DFT results

Crystal; Symmetry; System; Method; Calculated E_gap [eV]; measured
LiInO2 (lithium indium oxide); P3m1, no. 156; -; LDA; 2.3; LiInO2 (I41/amd): optical gap = 4.0 eV (from a Tauc plot, at an unstated temperature, by diffuse reflectance, on a powder)
HfZrGe2O8; I-4m2; -1.5% biaxial strain in the (100) plane; ωB97X; 11.8; -
Mg-Y-Ir-Ga compound MgYIr2Ga2; P-3m1, no. 164; (0001) biaxial strain, ε = -1%; HSE06; 0.0; -
PbBe7S5Se3; P3m1, no. 156; -; WC; 0.0; -
ScMoSnN; P63mc; -; HSE06; 0.0; -
Rh-Cu compound Rh2Cu3; R-3m, no. 166; (0001) biaxial strain, ε∥ = +1.5%, ε⊥ = 0; HSE03; 0.0; -
MoO3 (molybdenum trioxide); P63, no. 173; -; SCAN; 2.6; MoO3 (Pnma): band gap = 2.9 eV (crystalline)
Cd5STe4; I-4, no. 82; +2.25% [001]/[110] shear strain; HSE06; 1.5; -
HfPt2S2Se4; P3m1; -; HSE06+D3(BJ); 0.8; -
CuAlSTe; Cc, no. 9; -; CAM-B3LYP+SOC; 5.1; -
Pb4Sn2S2TeSe3; C2, no. 5; -; HSE06; 0.5; -
Ba2Zn4BiP3; C222; -; HSEsol; 0.0; -
barium zinc silver silicide (BaZn2AgSi); I4mm, no. 107; cell parameters taken from BaMg2AgSi; r2SCAN+SOC; 0.0; -
ZnCdSn2P3As; P1, no. 1; (001) biaxial strain, ε = +1%; DD-r2SCANH; 1.1; -
Ga6N5As; P31m, no. 157; -; PBEsol+SOC; 1.0; -
niobium tungsten oxide (NbWO5); Amm2, no. 38; -; HISS+SOC; 0.0; -